Q: What does SCAN0 give for Cs2BaSrTe2F2 (P4mm) (at 1.5 GPa)?
A: The calculated Eg^dir is 2.649 eV.

Q: What does HSE06 give for Pb₅CdSe₃Te₃ (P3m1, No. 156)?
A: The calculated Eg^dir is 1.012 eV.

Task: estimate the PBEsol result for Cd₂HgS₂Te (Cm, No. 8) (P = 1 GPa) (remark: doubtful: the gap is so narrow that the bands may be crossed or inverted).
Answer: calculated Eg^dir 0.096 eV

Task: estimate the PBEsol0 result for BaPbZr₂O₆ (Amm2, No. 38) (cell parameters taken from BaPbTi₂O₆).
Answer: calculated Eg^dir 5.307 eV

Q: What does GW (G0W0 from HSE06) give for RbPbBi (P6₃mc, No. 186) (biaxially strained by +1% in the (11-20) plane)?
A: The calculated Eg^dir is 0.631 eV.

Q: What does HSE06 give for Rb₂SrZn₂S₄ (C2/m, No. 12) (cell parameters taken from Cs₂SrZn₂S₄)?
A: The calculated Eg^dir is 3.257 eV.

Task: estimate the sX-LDA result for CaNaAuGeS₄ (C2, No. 5) (-4.5% biaxial strain in (010), no Poisson relaxation).
Answer: calculated Eg^dir 2.283 eV

Q: What does HSE06+D3(BJ) give for C8H8OS2 (P-1) (+1.5% biaxial strain in the (001) plane)?
A: The calculated Eg^dir is 2.879 eV, the energy relative to the unstrained structure is 0.278 meV/atom and the mean in-plane normal stress in the tension-positive convention is 0.326 GPa.

Q: What does HISS give for LiNb13O33 (C2/m) (+0.75% shear strain between [100] and [010]) (remark: doubtful: the cells may differ in a second way, such as a distortion that only some of them made, so their differences needn't come from the stated change)?
A: The calculated Eg^dir is 4.466 eV and the directional harmonic mean hole mass ⟨1/mh*⟩⁻¹ is 6.729 m0.

Q: What does GLLB-SC give for Nb2O5 (C2/m) (+4.5% shear strain between [001] and [010])?
A: The calculated Eg^dir is 5.152 eV.
Measurements on unstrained Nb2O5 (orthorhombic, Pbam) find a band gap of 3.5 eV.

Q: What does LDA give for Mg₂HgSe₂Te (Cmc2₁, No. 36)?
A: The calculated Eg^dir is 1.135 eV.

Task: estimate the HSE06 result for scheelite-type CaMoO4 (I41/a) (at 2 GPa).
Answer: calculated Eg^dir 5.033 eV
Measurements on CaMoO4 (tetragonal scheelite, I41/a) at ambient pressure find a band gap of 3.79 eV (powder, UV-vis diffuse reflectance).

Q: What does LDA give for CdZnTe₂ (Pna2₁, No. 33) (-2.4% uniaxial strain parallel to [001])?
A: The calculated Eg^dir is 0.775 eV.

Q: What does HSE06+D3(BJ) give for MoF6 (R-3) (on the lattice of ReF6)?
A: The calculated Eg^dir is 6.223 eV.

Q: What does LDA give for C₈H₈Br₄ (P2₁/c, No. 14) (P = 1.5 GPa)?
A: The calculated Eg^dir is 3.188 eV.

Q: What does HSE06 give for Mg₂GaAl₃O₈ (R3m, No. 160)?
A: The calculated Eg^dir is 5.484 eV and the directional harmonic mean hole mass ⟨1/mh*⟩⁻¹ is 1.793 m0.

Task: estimate the r2SCAN result for Pb₂SnCdTe₄ (C2/m, No. 12) (remark: doubtful: the gap is so narrow that the bands may be crossed or inverted).
Answer: calculated Eg^dir 0.804 eV

Q: What does PBEsol+SOC give for Y₂LuScS₆ (C2/m, No. 12)?
A: The calculated Eg^dir is 0.865 eV.

Q: What does DD-r2SCANH give for C₈H₁₂N₄ (P-1, No. 2) (P = 1 GPa)?
A: The calculated Eg^dir is 7.255 eV.

Q: What does HSE06 give for BaLi₄Sb₂ (R-3m, No. 166) (+6.75% shear deformation between [0001] and [11-20])?
A: The calculated Eg^dir is 1.646 eV and the median optical transition energy E_med is 3.883 eV.

Task: estimate the CAM-B3LYP result for C₁₀H₂₂ (P-1, No. 2) (P = 1.5 GPa).
Answer: calculated Eg^dir 11.59 eV

Q: What does PBEsol give for In2GaAlP4 (R3m)?
A: The calculated Eg^dir is 0.822 eV.

Q: What does GW (G0W0 from HSE06) give for MgGaF5 (C2/c)?
A: The calculated Eg^dir is 10.57 eV.

Task: estimate the PBEsol0 result for MgAg₂SiTeSe₃ (Cm, No. 8).
Answer: calculated Eg^dir 2.138 eV